{"formula": "La3Ni4Ga2", "sg": "C2/m", "case": "(010) surface, 4.2 Å film", "xc": "DFT-PBEsol", "work function φ [eV]": 2.89}
{"formula": "(100)-oriented IrB2 surface", "sg": "Pmmn", "case": "d_slab = 7.8 Å", "xc": "HSE12s", "work function φ [eV]": 5.22}
{"formula": "PdAu", "sg": "Pmma", "case": "(100) surface, 11.7 Å film", "xc": "optB88-vdW", "work function φ [eV]": 5.66}
{"formula": "Nb4VIr5", "sg": "P4/mmm", "case": "(101) surface, 11.2 Å film", "xc": "DFT (LDA)", "work function φ [eV]": 4.02}
{"formula": "(100)-oriented Co2DySi2 surface", "sg": "I4/mmm", "case": "d_slab = 3.8 Å", "xc": "DFT-r2SCAN", "remark": "doubtful: the cell isn't fully relaxed", "work function φ [eV]": 4.08}
{"formula": "Zr4N5", "case": "(100)-cut slab, approximately 11 Å thick, with C on the outermost N sites", "xc": "DFT-PBEsol", "work function φ [eV]": 3.14}
{"formula": "(11-20)-oriented Sn2PdPt3La2 surface", "sg": "P3m1", "case": "d_slab = 4.6 Å", "xc": "AM05", "work function φ [eV]": 2.88}
{"formula": "(001)-oriented Ag8Rh surface", "sg": "I4/mmm", "case": "d_slab = 6.1 Å", "xc": "vdW-DF-C09", "work function φ [eV]": 4.41}
{"formula": "(11-20)-oriented Cu2Nb surface", "sg": "P6/mmm", "case": "d_slab = 8.5 Å", "xc": "mBEEF", "work function φ [eV]": 4.73}
{"formula": "(110)-oriented Zn4Sc5La surface", "sg": "P4/mmm", "case": "d_slab = 4.7 Å", "xc": "DFT-r2SCAN", "work function φ [eV]": 3.46}
{"formula": "(101)-oriented RuNb8 surface", "sg": "I4/mmm", "case": "d_slab = 9.2 Å", "xc": "DFT-PBEsol", "work function φ [eV]": 3.77}
{"formula": "4Hb-TaS2", "case": "2D slab, 2 ML", "xc": "rMS-RPBEl", "remark": "doubtful", "work function φ [eV]": 5.86, "observed": "TaS2 (P-3m1): work function = 5.2 eV"}
{"formula": "(100)-oriented MnBaPF surface", "sg": "P4/nmm", "case": "d_slab = 7.9 Å", "xc": "DFT (LDA)", "remark": "doubtful", "work function φ [eV]": 2.83}
{"formula": "(10-10)-oriented SnPtCa surface", "sg": "P-62m", "case": "d_slab = 12.7 Å", "xc": "DFT-PBEsol", "work function φ [eV]": 3.09}
{"formula": "(101)-oriented CuNb2 surface", "sg": "I4/mcm", "case": "d_slab = 3.8 Å", "xc": "r²SCAN+SOC", "work function φ [eV]": 4.15}
{"formula": "ZnLaAs2", "case": "(100)-cut slab, thickness ≈ 8 Å, indices referred to the ordered cell, Mg substituted for the outermost Zn", "xc": "DFT-r2SCAN", "work function φ [eV]": 3.75}